r2SCAN+D3(BJ) run on PtS2Se2Zr [P3m1] finished: density = 6.391 g/cm³, mean distance to the nearest neighbour = 2.520 Å, lattice constant a = 3.670 Å, lattice constant c = 11.32 Å, mean distance from the Zr site to its 6 nearest neighbours = 2.615 Å
r²SCAN run on ordered Ba0.5Sr0.5PtNi [Imm2] finished: density = 10.71 g/cm³, mean distance to the nearest neighbour = 2.834 Å, mean distance from Sr to its 16 nearest neighbours = 3.223 Å, mean distance from Ba to its 16 nearest neighbours = 3.224 Å
r²SCAN run on B3GaN3P [R3m] finished: density = 4.174 g/cm³, mean distance to the nearest neighbour = 1.608 Å, lattice constant a = 2.901 Å, lattice constant c = 28.68 Å, mean distance from the Ga site to its 3 nearest neighbours = 1.866 Å
r2SCAN+rVV10 run on Cl4InOOs [C2/m] finished: density = 5.292 g/cm³, mean distance to the nearest neighbour = 2.298 Å, lattice constant a = 11.83 Å, lattice constant b = 3.684 Å, lattice constant c = 7.000 Å, β of the conventional cell = 107.8 °
r²SCAN run on CaO4Zn3 [R-3m] finished: density = 5.832 g/cm³, mean distance to the nearest neighbour = 2.186 Å, lattice constant a = 3.135 Å, lattice constant c = 30.13 Å, mean distance from the Ca site to its 6 nearest neighbours = 2.305 Å
r²SCAN run on NiInBi [P63mc] finished: density = 9.513 g/cm³, mean distance to the nearest neighbour = 2.642 Å, lattice constant a = 4.361 Å, lattice constant c = 8.106 Å, mean distance from the Ni site to its 7 nearest neighbours = 2.723 Å
HSE06 run on CaCu2SiSe2Te2 [C2] finished: density = 4.830 g/cm³, mean distance to the nearest neighbour = 2.482 Å, lattice constant a = 9.274 Å, lattice constant b = 9.618 Å, lattice constant c = 6.240 Å, β of the conventional cell = 131.3 °
r²SCAN run on CrN (chromium nitride) [P-6m2] finished: density = 6.856 g/cm³, mean distance to the nearest neighbour = 2.013 Å, lattice constant a = 2.670 Å, lattice constant c = 2.589 Å, mean distance from the Cr site to its 6 nearest neighbours = 2.013 Å [lab value: CrN (NaCl type, Fm-3m): density 6.1 g/cm³ (X-ray density, X-ray powder diffraction)]
r²SCAN run on Al5Cu [I4/mcm] finished: density = 3.409 g/cm³, mean distance to the nearest neighbour = 2.569 Å, lattice constant a = 6.204 Å, lattice constant c = 10.04 Å, mean distance from the Cu site to its 10 nearest neighbours = 2.580 Å
r²SCAN run on Al2As4B3Sb [R3m] finished: density = 4.630 g/cm³, mean distance to the nearest neighbour = 2.210 Å, lattice constant a = 3.701 Å, lattice constant c = 46.06 Å, mean distance from the B site to its 4 nearest neighbours = 2.219 Å
r²SCAN run on RbScTe2 [P-3m1] finished: density = 4.617 g/cm³, mean distance to the nearest neighbour = 3.144 Å, lattice constant a = 4.319 Å, lattice constant c = 8.585 Å, mean distance from the Rb site to its 6 nearest neighbours = 3.654 Å
r²SCAN run on GePb5Sn2 [R3m] finished: density = 7.405 g/cm³, mean distance to the nearest neighbour = 2.868 Å, lattice constant a = 4.717 Å, lattice constant c = 47.00 Å, mean distance from the Pb site to its 4 nearest neighbours = 2.942 Å
r2SCAN+D3(BJ) run on S3Se3Sn2Ti [P3m1] finished: density = 4.880 g/cm³, mean distance to the nearest neighbour = 2.571 Å, lattice constant a = 3.665 Å, lattice constant c = 18.09 Å, mean distance from the Ti site to its 6 nearest neighbours = 2.528 Å
r²SCAN run on ordered CdSe0.25S0.75 [P-43m] finished: density = 4.934 g/cm³, mean distance to the nearest neighbour = 2.565 Å, lattice constant a = 5.947 Å, mean distance from S to its 4 nearest neighbours = 2.555 Å, mean distance from Se to its 4 nearest neighbours = 2.636 Å
r²SCAN run on Al2Ge2La [P-3m1] finished: density = 4.993 g/cm³, mean distance to the nearest neighbour = 2.674 Å, lattice constant a = 4.289 Å, lattice constant c = 7.060 Å, mean distance from the La site to its 6 nearest neighbours = 3.138 Å [lab value: a = 4.297, c = 7.013 Å (powder, X-ray diffraction)]
r²SCAN run on AlGe5Ni4Pt2 [I4/mmm] finished: density = 10.44 g/cm³, mean distance to the nearest neighbour = 2.559 Å, lattice constant a = 4.190 Å, lattice constant c = 18.39 Å, mean distance from the Pt site to its 14 nearest neighbours = 2.864 Å
PBEsol run on AgNO3 (silver nitrate) [P21212] finished: density = 4.417 g/cm³, mean distance to the nearest neighbour = 1.486 Å, lattice constant a = 3.902 Å, lattice constant b = 6.393 Å, lattice constant c = 5.120 Å, shortest distance from Ag to another atom = 2.354 Å [lab value: AgNO3 (orthorhombic, Pbca): density 4352 kg/m³ (293 K)]
PBEsol run on ordered HfPtSTe2.5Se0.5 [Cm] finished: density = 8.774 g/cm³, mean distance to the nearest neighbour = 2.569 Å, lattice constant a = 12.23 Å, lattice constant b = 7.511 Å, lattice constant c = 8.754 Å, β of the conventional cell = 134.0 °
r²SCAN run on BaPdSiZn2 [I4mm] finished: density = 6.481 g/cm³, mean distance to the nearest neighbour = 2.696 Å, lattice constant a = 4.403 Å, lattice constant c = 10.64 Å, mean distance from the Pd site to its 5 nearest neighbours = 2.635 Å
r²SCAN run on ordered Cs0.8Li0.2I [R-3m] finished: density = 3.764 g/cm³, mean distance to the nearest neighbour = 3.692 Å, lattice constant a = 5.169 Å, lattice constant c = 67.10 Å, mean distance from the Cs site to its 6 nearest neighbours = 3.840 Å
r²SCAN run on Ta3Al5 [Pmmm] finished: density = 8.734 g/cm³, mean distance to the nearest neighbour = 2.758 Å, lattice constant a = 3.855 Å, lattice constant b = 4.052 Å, lattice constant c = 8.248 Å, mean distance from the Ta site to its 12 nearest neighbours = 2.846 Å
r²SCAN run on CaIn3 [Fm-3m] finished: density = 5.956 g/cm³, mean distance to the nearest neighbour = 3.265 Å, lattice constant a = 7.541 Å, mean distance from the In site to its 8 nearest neighbours = 3.265 Å
r²SCAN run on InAlBAs3 [Pmn21] finished: density = 4.949 g/cm³, mean distance to the nearest neighbour = 2.279 Å, lattice constant a = 3.877 Å, lattice constant b = 11.87 Å, lattice constant c = 5.505 Å, mean distance from the As site to its first shell of neighbours = 2.328 Å
HSE06 run on MgAlGaO4 [Cmc21] finished: density = 4.920 g/cm³, mean distance to the nearest neighbour = 1.916 Å, lattice constant a = 2.820 Å, lattice constant b = 9.341 Å, lattice constant c = 9.483 Å, mean distance from Al to its 6 nearest neighbours = 1.923 Å